DFT results

According to LDA, CsAu intermetallic (#221) (-0.75% uniaxial deformation along [111]) has a cell volume per atom of 33.2 Å^3/atom. Experimentally, unstrained CsAu (Pm-3m) has a volume of 38.60 Å³/atom (293 K, diffraction).